(1 0 0)-oriented CdTl2GeS4 surface (I-42m, No. 121), 3.8 Å thick film; MGGAC; VBM depth below vacuum 6.1 eV
CoMgF5 (C2/c, No. 15), neutral vacant fluorine site (Vac_{F}) (site 3 of 3), 28-atom supercell, elemental reference states; r²SCAN (remark: not the ground state); E_f 2.9 eV
(1 0 1)-oriented Zn2AgY3 surface (P4/mmm, No. 123), 13.4 Å thick film; HSE; computed bandgap energy 0.0 eV
(11-20)-oriented Hg3Cd2S2Te3 surface (R3m, No. 160), 8.8 Å thick film; SCAN+rVV10; VBM depth below vacuum 5.4 eV
Ag4TeO4S (P213), Se substituting for S, 1 in 4; r²SCANh; computed maximum gap around the Fermi energy 1.699 eV; computed highest occupied to lowest unoccupied eigenvalue gap 1.699 eV
MnSr2Ge2O7 (P-421m, No. 113), neutral antisite germanium on the strontium sublattice (Ge_{Sr}), supercell of 48 atoms; r²SCAN; computed maximum gap around the Fermi energy 1.760 eV; computed highest occupied to lowest unoccupied eigenvalue gap 1.760 eV [measured: undoped MnSr2Ge2O7 (P-421m): band gap 3.5 eV (powder, diffuse reflectance)]
Y3AsS2 (P-3m1), (11-20) surface, 7.9 Å film; r²SCAN; surface energy per unit area 1.2 J m⁻²
CoCl3 (C2/m); HSE; computed smallest direct gap 3.451 eV
(0 1 0)-oriented VO2 surface (P-1, No. 2), 15.0 Å thick film; HSE; VBM depth below vacuum 6.4 eV
spinel Ni2GeO4, lithium dopant on a germanium site (Li_{Ge}), sublattice concentration 1/4; r²SCAN+rVV10; net spin magnetisation per cell 13 Bohr magnetons; maximum atom-resolved spin moment 1.590 Bohr magnetons
(1 0 0)-oriented Zn4Sr2Ba surface (Immm, No. 71), 6.6 Å thick film; r²SCAN+SOC; E_vac − EF 3.0 eV
double perovskite FeCa2SbO6; r²SCAN+rVV10 (remark: not the ground state); maximum atom-resolved spin moment 4.072 Bohr magnetons
MoW3S2Se6 (P-6m2, No. 187), nitrogen dopant on a sulfur site (N_{S}), sublattice concentration 1/6; DD-RSH-CAM (remark: doubtful: the moment doesn't fit the electron count, so bands are partly filled on this k-mesh); computed highest occupied to lowest unoccupied eigenvalue gap 0.000 eV; net spin magnetisation per cell 0.778 Bohr magnetons; maximum atom-resolved spin moment 0.171 Bohr magnetons
PdTa2C (R-3m, No. 166); vdW-DF-cx; average DOS within approximately ±0.4 eV of the Fermi level 0.553 states/eV per atom
(1 0 0)-oriented AlCsTe2 surface (I4/mcm, No. 140), 13.4 Å thick film; HSE; computed smallest direct gap 2.983 eV
Pt3Sc2Mg2 (R-3m, No. 166); r²SCAN-L; average DOS within approximately ±0.4 eV of the Fermi level 0.482 states/eV per atom
(11-20)-oriented GaBAs2 surface (P3m1, No. 156), 3.7 Å thick film; r²SCAN; computed bandgap energy 1.5 eV
(10-10)-oriented Bi2CuCs5 surface (R-3m, No. 166), 9.3 Å thick film; optB88-vdW (remark: doubtful: it includes the strain energy of another functional's geometry); surface energy per unit area 0.3 J m⁻²
B2 AlRh (Pm-3m, No. 221); r²SCAN; a-axis length 2.978 Å [measured: a = 2.986 Å (CsCl type)]
(1 0 0)-oriented InPd2Ti2 surface (P4/mbm, No. 127), 14.7 Å thick film; SOGGA (remark: doubtful: it includes the strain energy of another functional's geometry); surface energy per unit area 2.1 J m⁻²
GeP (P-3m1, No. 164), sheet, 2-layer; r²SCAN+D3(BJ); electron affinity χ 4.5 eV
Sn4WMoNb10 (I-42m, No. 121); WC (remark: doubtful: it includes the strain energy of another functional's geometry); energy relative to the composition-weighted average of Nb5MoSn2 and Nb5WSn2 in their P-4m2 forms -0.170 meV/atom
InZnLa6 (I4/mmm, No. 139); SOGGA; average DOS within approximately ±0.2 eV of the Fermi level 1.292 states/eV per atom
CuYOSe (P4/nmm, No. 129); mBEEF (remark: doubtful: it includes the strain energy of another functional's geometry); formation energy per atom -2.2 eV atom⁻¹
Sc3GaO6 (Cmc21), In substituting for Ga, 1 in 4; HSE; computed maximum gap around the Fermi energy 5.196 eV; computed highest occupied to lowest unoccupied eigenvalue gap 5.196 eV
Ni4TiZr2Ge4 (Immm, No. 71); MACE-MPA-0 (machine-learned potential); mean atomic volume 15 Å³/atom
In4La2CaSr (R-3m, No. 166), gallium dopant on an indium site (Ga_{In}) (14-fold site), sublattice concentration 1/16; r²SCAN-L; average DOS within approximately ±0.4 eV of the Fermi level 0.664 states/eV per atom
MgPbBaF6 (Cmcm, No. 63); TPSSh (remark: doubtful: it includes the strain energy of another functional's geometry); energy relative to the composition-weighted average of Ba2MgF6 and Pb2MgF6 in their I4/mmm forms -18.05 meV/atom
Zn2Ag2Ca (I4/mmm, No. 139), neutral vacant zinc site (Vac_{Zn}), supercell of 25 atoms; LDA; average DOS within approximately ±0.4 eV of the Fermi level 0.454 states/eV per atom
Al3Cu8 (C2/m, No. 12); vdW-DF3-opt1 (remark: doubtful: it includes the strain energy of another functional's geometry); formation energy per atom -0.2 eV atom⁻¹
PtMo2C (P-3m1, No. 164), boron dopant on a carbon site (B_{C}), sublattice concentration 1/9; r²SCAN; a-axis length 2.918 Å; c-axis lattice parameter 7.051 Å; average bond length at the dopant site (6 nearest neighbors) 2.130 Å; ΔV/V (per-atom volumes) 0.374 %
NbTa2TiC4 (P4/mmm, No. 123), neutral antisite tantalum on the niobium sublattice (Ta_{Nb}), 32-atom supercell, elemental reference states; GGA-PBEsol; E_f -0.1 eV